DFT results

LDA run on H3PO4 (Cm), under an applied pressure of 2 GPa (remark: doubtful: it relaxed to a cell whose proportions differ from the given one's by over 8%) finished: cell volume per atom = 7.4 Å^3/atom; vs experimental value: H3PO4 (P212121) at ambient pressure: volume = 8.81 Å³/atom (295 K, diffraction)
SevenNet-l3i5 (machine-learned potential) run on MgLaNi2Ga2 (P-3m1), ε_biax = +0.8% in the (0001) plane finished: cell volume per atom = 18.4 Å^3/atom